crystal & symmetry & system & experiment & functional & remark & result \\
\hline
orthorhombic ordered Hf$_{0.5}$Zr$_{0.5}$O$_{2}$ & Pmmn & -0.5% [100] uniaxial strain & - & SevenNet-0 (machine-learned potential) & - & volume 11.5 Å³ per atom \\
Al6Ga2P7N & Cm & +4.5% shear strain between [001] and [010] & - & PET-OMat-S+D3(BJ) (machine-learned potential) & - & energy relative to the unstrained cell 4.854 meV/atom; shear stress 1.852 GPa \\
trigonal Mg$_{3}$SiGe$_{2}$N$_{6}$ & P31m & ordering with P31m symmetry, 33% of pairs unlike & - & LDA & doubtful: it includes the strain energy of another functional's geometry & formation energy -0.83 eV per atom \\
trigonal Ga$_{3}$SbAs$_{2}$ & P3m1 & - & - & PBE & - & density 5.144 g/cm³; mean distance to the nearest neighbour 2.520 Å; lattice constant a 4.183 Å; lattice constant c 10.24 Å; mean distance from the Sb site to its 4 nearest neighbours 2.632 Å \\
orthorhombic Ba$_{2}$LaCu$_{2}$TlO$_{7}$ & Pmm2 & - & - & PBEsol & - & lattice constant a 3.881 Å; lattice constant b 12.51 Å; lattice constant c 3.908 Å; density 7.502 g/cm³; mean distance to the nearest neighbour 2.164 Å \\
monoclinic MgCdZn$_{2}$O$_{4}$ & Cm & - & - & MACE-MPA-0 (machine-learned potential) & - & shear modulus (Hill average) 31.71 GPa; Young's modulus (Hill average) 86.52 GPa \\
HfSe$_{2}$ (hafnium diselenide) & - & free-standing 2D crystal, +0.8% in-plane uniaxial strain perpendicular to the shortest lattice vector & - & LDA & - & ionization potential 5.58 eV \\
orthorhombic Na$_{3}$Sb (sodium antimonide) & Pmm2 & - & Na3Sb (hexagonal, P63/mmc): formation enthalpy -227 kJ/mol (298 K) & AM05 & doubtful: it includes the strain energy of another functional's geometry & formation energy -0.19 eV per atom \\
MgMn6Ga3As3 & P-6m2 & - & - & PBEsol & - & density of states within about 0.4 eV of the Fermi level 0.608 states/eV per atom; spin polarisation near the Fermi level -13.54 %; largest spin moment on one atom 2.193 μB \\
cubic perovskite CaMoO$_{3}$ & Pm$\bar{3}$m & - & - & PBE & - & bulk modulus 187 GPa \\
trigonal LaYO$_{3}$ (lanthanum yttrium oxide) & P3m1 & - & LaYO3 (Pnma): static permittivity 29 (film, La2O3 and Y2O3 combined 1:1) & PBEsol & - & static dielectric constant 21.7 \\
rhombohedral Mg$_{2}$TiSiO$_{6}$ & R3 & - & - & PBE & - & lowest optical phonon at the zone centre (negative if imaginary) 227.6 cm⁻¹; mean electronic relative permittivity 4.053; long-wavelength refractive index (mean over directions) 2.013; birefringence (extraordinary less ordinary index) -0.197 \\
monoclinic ordered NiSi$_{0.75}$Ge$_{0.25}$ & Pm & +1% [100] uniaxial strain & - & PBEsol & - & volume 12.2 Å³ per atom \\
orthorhombic Cd$_{2}$ZnTe$_{3}$ & Imm2 & - & - & PET-OMAD-S+D3(BJ) (machine-learned potential) & - & bulk modulus 48 GPa \\
NbSTe & - & free-standing 2D crystal & - & PBE & - & density of states within about 0.2 eV of the Fermi level 0.682 states/eV per atom \\
trigonal CuSnAl$_{2}$S$_{5}$ & P3m1 & at 2 gigapascals & - & rev-vdW-DF2 & - & density of states within about 0.2 eV of the Fermi level 0.325 states/eV per atom \\
Sn4SSeTe2 & Pmm2, orthorhombic & using the Hg4SSeTe2 cell parameters & - & PBE & - & mean distance to the nearest neighbour 2.884 Å; mean distance from the Sn site to its 6 nearest neighbours 2.969 Å \\
Cs3Bi2 & C2/c & - & - & PBE & - & density of states within about 0.2 eV of the Fermi level 1.180 states/eV per atom \\
trigonal TiNb$_{2}$MoN$_{4}$ & P3m1 & (11$\bar{2}$0) plane strained biaxially by +0.5% & - & r²SCAN & - & strain normal to the (11-20) plane -0.345 % \\
monoclinic K$_{4}$AgAuBi$_{2}$ & C2/m & (100) plane strained biaxially by +0.5% & - & LAK & - & hole mass (harmonic mean over directions) 1.238 m_e \\
tetragonal Ba$_{2}$TiNbO$_{6}$ & P4/mmm & - & - & r²SCAN & - & density of states within about 0.2 eV of the Fermi level 0.211 states/eV per atom \\
tetragonal CdSnO$_{2}$ & P4mm & - & - & PBE+D3(BJ) & - & lattice constant a 3.935 Å; lattice constant c 4.349 Å; density 6.487 g/cm³; mean distance to the nearest neighbour 2.207 Å; shortest distance from O to its first shell of neighbours 2.199 Å; longest distance from O to its first shell of neighbours 2.231 Å \\
tetragonal CaSrNb$_{2}$O$_{6}$ & P4/mmm & - & - & PBEsol & - & volume 12.8 Å³ per atom \\
hexagonal close-packed magnesium metal & - & (0001) plane strained biaxially by +1% & unstrained Mg (P63/mmc): volume 23.24 Å³/atom (diffraction) & PBE & - & volume 23.2 Å³ per atom \\
trigonal AuAg$_{2}$In & P3m1 & (11$\bar{2}$0) plane strained biaxially by +1.2% & - & PBE & - & volume 19.5 Å³ per atom \\
orthorhombic Al$_{5}$NP$_{3}$As & Imm2 & - & - & PBEsol & - & lowest optical phonon at the zone centre (negative if imaginary) 78.91 cm⁻¹ \\
B2 ZrRu & Pm-3m & +2.4% biaxial strain in the (001) plane & unstrained ZrRu (Pm-3m): volume 17.16 Å³/atom (diffraction) & r²SCAN & - & volume 17.9 Å³ per atom \\
MgFeO3 & R-3 & +2% biaxial strain in the (0001) plane & - & SevenNet-l3i5 (machine-learned potential) & - & volume 10.7 Å³ per atom \\
hexagonal ordered Sn$_{0.5}$Si$_{0.5}$O$_{2}$ & P$\bar{6}$m2 & - & - & PBEsol & - & lowest optical phonon at the zone centre (negative if imaginary) -116.6 cm⁻¹; mean electronic relative permittivity 2.263; long-wavelength refractive index (mean over directions) 1.504; birefringence (extraordinary less ordinary index) 0.024 \\
trigonal Al$_{3}$As$_{2}$Sb & P3m1 & - & - & PBEsol & - & calculated smallest direct gap 0.764 eV \\
AgInS2 & Pmn21 & - & - & SevenNet-l3i5 (machine-learned potential) & - & energy relative to the I-42d order 76.14 meV/atom \\
Lu$_{2}$CNIBr & - & free-standing 2D crystal & - & r²SCAN+D3(BJ) & doubtful & work function 4.67 eV \\